{"formula": "ordered CsAlSe0.5S1.5", "sg": "#6", "xc": "rev-vdW-DF2", "calculated band gap [eV]": 2.8}
{"formula": "L12 Pd3Ti", "case": "+3% uniaxial strain along [111]", "xc": "LAK", "volume per atom [Å^3/atom]": 16, "observed": "unstrained Pd3Ti (Pm-3m): volume 13.94 Å³/atom (diffraction)"}